First-principles data

β-PdZn (space group P4/mmm), +0.8% [001] uniaxial strain
functional: PBEsol
volume: 13.7 Å³/atom
measured: unstrained PdZn (P4/mmm): volume = 14.06 Å³/atom (diffraction)

low quartz (SiO<sub>2</sub>), ε<sub>biax</sub> = -2% in the (0001) plane
functional: non-SCC DFTB (tight binding)
remark: without LO-TO splitting
highest zone-center phonon frequency: 1170 cm-1
measured: unstrained SiO2 (P3221): highest zone-centre phonon = 1157 cm⁻¹ (1.5 K, infrared reflectivity fit)

PbO (space group Cmce)
functional: rev-vdW-DF2
volume: 19.1 Å³/atom
measured: PbO (P4/nmm): volume = 19.84 Å³/atom (diffraction)

TiSSe (space group P-3m1)
functional: MACE-MPA-0 (machine-learned potential)
remark: doubtful: it includes the strain energy of another functional's geometry
formation energy: -1.07 eV/atom

TaNbAsP (space group Imm2), ε<sub>biax</sub> = +1.5% in the (001) plane
functional: MACE-MPA-0 (machine-learned potential)
energy relative to the unstrained cell: 8.534 meV/atom
mean in-plane stress, positive in tension: 5.381 GPa

Fe<sub>3</sub>Co (space group Cmmm), +1.6% [100] uniaxial strain
functional: WC
density of states within about 0.2 eV of the Fermi level: 0.943 states/eV per atom
mean Fermi velocity: 3.142 10⁵ m/s
spin polarisation near the Fermi level: -2.99 %
largest spin moment on one atom: 2.408 μB

TiSn<sub>3</sub>S<sub>4</sub>Se<sub>4</sub> (space group Cm), +1.5% [100] uniaxial strain
functional: PBEsol
energy relative to the unstrained cell: 0.830 meV/atom
uniaxial stress, positive in tension: 0.783 GPa

L12 PdCu3 (space group Pm-3m), +2% biaxial strain in the (001) plane
functional: PBEsol
density of states within about 0.2 eV of the Fermi level: 0.367 states/eV per atom
energy relative to the unstrained cell: 4.207 meV/atom
mean in-plane stress, positive in tension: 2.546 GPa

In<sub>4</sub>AsSb<sub>3</sub> (space group Amm2)
functional: PBEsol
remark: without LO-TO splitting
highest zone-center phonon frequency: 193 cm-1

B2S2Te (space group I41md)
functional: PBEsol
hole mass (harmonic mean over directions): 0.434 m_e

WMoS<sub>2</sub>Te<sub>2</sub> (space group P-6m2)
functional: PBE+D3(BJ)
volume: 20.5 Å³/atom

NiGaZn<sub>2</sub> (space group P4/mmm), ε<sub>biax</sub> = +1% in the (001) plane
functional: PBE
volume: 14.5 Å³/atom